First-principles data

We ran HSE06 on As₂CdFr₂Zn [#187] ((2+2) SL) and found that its formation energy is -0.4 eV atom⁻¹.

When AsHfTi [#139] ((1+1) SL) is calculated with PBEsol, the formation energy is -0.7 eV atom⁻¹.

When InScSeTe [#6] ((1+1) SL) is calculated with HSE06 (remark: doubtful: it includes the strain energy of another functional's geometry), the formation energy is -1.2 eV atom⁻¹.

When MgSnO3 [Cmcm] is calculated with LDA, the formation energy is -2.3 eV atom⁻¹.

When InZr₃ [#223] is calculated with revTPSS (remark: doubtful: it includes the strain energy of another functional's geometry), the formation energy is -0.3 eV atom⁻¹.

We ran PET-OMat-S (machine-learned potential) on Al₂GaTi₂W [#12] and found that its formation energy is -0.2 eV atom⁻¹.

We ran r2SCAN+D3(BJ) on HfV₃ [#129] and found that its formation energy is 0.1 eV atom⁻¹.

When SnY [#63] is calculated with PBEsol, the formation energy is -0.8 eV atom⁻¹.

We ran r2SCAN on MoAu3 [I4/mmm] (remark: doubtful) and found that its formation energy is 0.3 eV atom⁻¹.

When HfNiPdZn [#216] is calculated with MS2 (remark: doubtful: it includes the strain energy of another functional's geometry), the formation energy is -0.5 eV atom⁻¹.

When Zr2Ge [I4/mcm] is calculated with LDA (remark: doubtful: it includes the strain energy of another functional's geometry), the formation energy is -0.8 eV atom⁻¹.

When Ba₂FeO₆Ru [#225] is calculated with r2SCAN, the formation energy is -2.2 eV atom⁻¹.

When GeRh [#62] is calculated with AM05 (remark: doubtful: it includes the strain energy of another functional's geometry), the formation energy is -0.6 eV atom⁻¹. Experimentally, it has a formation enthalpy of -113.8 kJ/mol (direct synthesis calorimetry).

When Bi2Se2ICl [P3m1] (1 + 1 superlattice) is calculated with LDA, the formation energy is -0.7 eV atom⁻¹.

We ran r2SCAN+D3(BJ) on Cl₆HfTi [#162] and found that its formation energy is -2.0 eV atom⁻¹.

When AgAl₂Au [#6] ((3+3) SL) is calculated with r2SCAN-L (remark: doubtful: it includes the strain energy of another functional's geometry), the formation energy is -0.2 eV atom⁻¹.

We ran r2SCAN on Cu₂Gd [#74] and found that its formation energy is -0.2 eV atom⁻¹.

We ran HSE06 on Ge₃MoSiW [#38] ((1+1) SL) and found that its formation energy is -0.1 eV atom⁻¹.

When PbZr₃ [#139] is calculated with LAK (remark: doubtful: it includes the strain energy of another functional's geometry), the formation energy is -0.1 eV atom⁻¹.

When Ge₂Nb₂NiPt [#26] ((1+1) SL) is calculated with MS-PBEl (remark: doubtful: it includes the strain energy of another functional's geometry), the formation energy is -0.6 eV atom⁻¹.

We ran HSE06 on Ba₄CdMg₃ [#229] and found that its formation energy is -0.1 eV atom⁻¹.

When CGe₂Si₂Sn [#6] ((1+1) SL) is calculated with HSE06 (remark: doubtful: it includes the strain energy of another functional's geometry), the formation energy is 0.4 eV atom⁻¹.

When a 2D sheet of Bi₂Po₃ is calculated with LDA, the formation energy is 0.0 eV atom⁻¹.

When MnNi₃Pd₂Pt₂ [#129] ((2+2) SL) is calculated with PBEsol, the formation energy is -0.1 eV atom⁻¹.

We ran SevenNet-l3i5 (machine-learned potential) on LaNRh₂Si₂ [#139] and found that its formation energy is -1.1 eV atom⁻¹.

We ran r2SCAN on AlAu₂Ga₄InLa₂ [#25] ((2+2) SL) and found that its formation energy is -0.7 eV atom⁻¹.

When ferroelectric LiO₃Ta [#161] is calculated with WC (remark: doubtful: it includes the strain energy of another functional's geometry), the formation energy is -2.8 eV atom⁻¹. Experiment gives it a formation enthalpy of -1419.2 kJ/mol, or -2.9418 eV/atom (hexagonal, 298 K).

We ran OFR2 on AgLa₂Pb [#225] (remark: doubtful: it includes the strain energy of another functional's geometry) and found that its formation energy is -0.5 eV atom⁻¹.

When L12 Pd₃Sn [#221] is calculated with PET-MAD-S 1.6 (machine-learned potential), the formation energy is -0.5 eV atom⁻¹.

When N₂SrZr [#166] is calculated with PET-OMat-S+D3(BJ) (machine-learned potential), the formation energy is -1.5 eV atom⁻¹.

We ran HSE06 on LaNiSnSi [Cmcm] (remark: doubtful: it includes the strain energy of another functional's geometry) and found that its formation energy is -0.8 eV atom⁻¹.

We ran r2SCAN-L on W2IrPt [Pmm2] (3 + 3 superlattice) (remark: doubtful: it includes the strain energy of another functional's geometry) and found that its formation energy is -0.2 eV atom⁻¹.